Task: estimate the GGA-PBEsol result for tin lead silicide (Sn2PbSi5) (P-42m) (on the lattice of Sn2GeSi5).
Answer: elastic modulus C44 48.26 GPa, VRH Poisson's ratio 0.317, polycrystalline P-wave velocity 5.233 km s⁻¹, transverse acoustic velocity v_T in polycrystalline form 2.707 km s⁻¹ and Debye temperature from elastic constants 314.5 K

Task: estimate the PET-OMat-S+D3(BJ) (machine-learned potential) result for 1T-stannic sulfide (+3.6% shear strain between [1-100] and [0001]).
Answer: energy difference ΔE with respect to the unstrained lattice 0.518 meV atom⁻¹ and τ 0.186 GPa

Q: What does PET-OMat-S (machine-learned potential) give for WGeSi (I4mm)?
A: The volume is 14.5 A^3/atom.

Task: estimate the rSCAN result for tantalum(III) nitride (P6_3mc).
Answer: computed bandgap energy 0.00 eV
Experiment gives TaN (ε, hexagonal, P-62m) a band gap of 0 eV (a metal, no gap).

Task: estimate the GGA-PBE result for In5Sb3As2 (I-4m2) (-1.5% biaxial strain in the (001) plane).
Answer: computed bandgap energy 0.00 eV
When unstrained InAs0.4Sb0.6 (alloy, F-43m) is measured, the optical gap is 0.1 eV (298 K, approximate composition of gap minimum; may be raised by Moss-Burstein shift, optical absorption).

Q: What does MS2 give for a sheet of Mo4Se7S (-1% biaxial strain in its plane)?
A: The direction-averaged hole mass m_h (harmonic mean) is 0.653 m_0.

Task: estimate the r²SCAN result for MnIrB2P2 (P1) (at 2 GPa).
Answer: computed bandgap energy 0.00 eV

Task: estimate the GGA-PBEsol result for lithium vanadium oxide (LiVO2) (P4/mmm) (remark: not the ground state).
Answer: near-Fermi-level density of states (DOS, window half-width ≈ 0.2 eV) 0.580 states/eV per atom, mean Fermi velocity ⟨v_F⟩ 3.590 10⁵ m/s, spin polarisation of the electronic states near the Fermi level 57.21 %, shear modulus (VRH average) 77.11 GPa, VRH Young's modulus 204.7 GPa and elastic modulus C11 228.5 GPa

Q: What does PET-OMAD-S (machine-learned potential) give for indium scandium aluminum oxide (InSc2AlO6) (R3) (+1% biaxial strain in the (0001) plane)?
A: The volume is 11.1 A^3/atom.

Task: estimate the SevenNet-0 (machine-learned potential) result for LuTaO4 (Pc).
Answer: ΔH_f -3.30 eV/atom

Q: What does LDA give for WRe3S4Te4 (R3m)?
A: The ΔH_f is -0.52 eV/atom.

Task: estimate the revPBE result for Ta2NbMoC4 (C2/m) (remark: doubtful: it includes the strain energy of another functional's geometry).
Answer: ΔH_f -0.48 eV/atom

Q: What does PET-MAD-S 1.6+D3(BJ) (machine-learned potential) give for ScBi2SbTe6 (R3m)?
A: The ΔH_f is -0.53 eV/atom.

Q: What does r2SCAN+D3(BJ) give for Sn2O3H2 (R-3) (remark: doubtful: the cells may differ in a second way, such as a distortion that only some of them made, so their differences needn't come from the stated change)?
A: The volume is 13.0 A^3/atom.

Task: estimate the SevenNet-l3i5 (machine-learned potential) result for hafnium vanadium carbide (Hf4VC5) (R-3m).
Answer: compression modulus 247 GPa

Q: What does GGA-PBE give for an atomically thin sheet of VHfS2Se2 (+1.5% biaxial strain in its plane) (remark: doubtful)?
A: The d_max from V to its first coordination shell is 2.576 Å.

Q: What does GGA-PBE give for scandium cobalt germanide (ScCo6Ge6) (P6/mmm)?
A: The density ρ is 8.065 g/cm³, the average distance from each atom to its closest neighbor is 2.454 Å, the cell parameter a is 5.051 Å, the c is 7.775 Å and the ⟨d⟩ from the Co site to its 10 NNs is 2.506 Å.
As measured, it has a = 5.056, c = 7.799 Å (HfFe6Ge6 type).

Task: estimate the LDA result for manganese telluride (Mn2Te3) (R-3c) (-0.8% biaxial strain in the (0001) plane).
Answer: near-Fermi-level density of states (DOS, window half-width ≈ 0.2 eV) 0.829 states/eV per atom and highest spin moment of any atom 2.349 μB

Task: estimate the MACE-MPA-0 (machine-learned potential) result for hafnium zirconium nitride (HfZr2N3) (C2/m).
Answer: volume 12.0 A^3/atom

Q: What does LDA give for Ti6GaBSb (P-6) (at 4 GPa)?
A: The near-Fermi-level density of states (DOS, window half-width ≈ 0.2 eV) is 0.652 states/eV per atom.

Q: What does GGA-PBE give for Ruddlesden–Popper LiLaTiO4 (-0.75% biaxial strain in the (001) plane)?
A: The cell parameter a is 3.739 Å, the c is 12.49 Å, the density ρ is 4.899 g/cm³, the average distance from each atom to its closest neighbor is 2.036 Å, the d_min(La–first shell) is 2.384 Å and the d_max from La to its first coordination shell is 2.697 Å.
Experiment gives unstrained LiLaTiO4 (Ruddlesden-Popper type, P4/nmm) a = 3.772, c = 12.083 Å.

Q: What does MEAM (force field) give for SiC (Pmm2) (-1.2% biaxial strain in the (010) plane)?
A: The volume is 10.4 A^3/atom.
As measured, unstrained SiC (51-layer polytype, R3m) has a volume of 10.34 Å³/atom (diffraction).

Q: What does LDA give for CuRh2O4 (Fd-3m)?
A: The net spin moment is 0.03 Bohr magnetons per atom.

Q: What does LDA give for an atomically thin sheet of CdTeMoO6?
A: The computed bandgap energy is 3.23 eV.